Computed values

When Al1 Na1 O4 Si1 (I-4) is calculated with r²SCAN, the formation energy per atom is -3.0 eV per atom. In the lab, Al1 Na1 O4 Si1 (carnegieite) shows a formation enthalpy of -2104.3 kJ/mol (298 K).
When ordered GaP0.5Sb0.5 (Cm) is calculated with r²SCAN, the formation energy per atom is -0.3 eV per atom.
We ran MACE-MPA-0 (machine-learned potential) on Rb2SiP2 (Ibam) and found that its formation energy per atom is -0.5 eV per atom.
When Pd5InSb (P4/mmm) is calculated with BEEF-vdW, the formation energy per atom is -0.5 eV per atom.
When Al3 Ir2 Rh1 (P4/mmm) is calculated with DFT-LDA, the formation energy per atom is -1.0 eV per atom.
We ran optB86b-vdW on Ca1 O12 Pb2 Sn2 Sr3 (P1) (remark: doubtful: it includes the strain energy of another functional's geometry) and found that its formation energy per atom is -2.2 eV per atom.
We ran LDA+SOC on Mg3 S3 Se1 Zn1 (P3m1) (remark: doubtful: it includes the strain energy of another functional's geometry) and found that its formation energy per atom is -1.3 eV per atom.
When ZrSeS4 (P2/m) is calculated with r²SCAN (remark: doubtful: it includes the strain energy of another functional's geometry), the formation energy per atom is -0.7 eV per atom.
We ran GGA-PBEsol on B2 O9 S2 (C2) (remark: doubtful: it includes the strain energy of another functional's geometry) and found that its formation energy per atom is -1.7 eV per atom.
When CaF2-type PtAl2 is calculated with MACE-MPA-0 (machine-learned potential), the formation energy per atom is -0.9 eV per atom. When PtAl2 (Fm-3m) is measured, the formation enthalpy is -252 kJ/mol, or -0.8706 eV/atom (quoted from the de Boer and Pretorius compilations).
When Cd3Cu3S2Se4 (P-3m1) is calculated with HSE, the formation energy per atom is -0.3 eV per atom.
We ran revTPSS on RuRhPt4Al6 (I4/mmm) (remark: doubtful: it includes the strain energy of another functional's geometry) and found that its formation energy per atom is -0.9 eV per atom.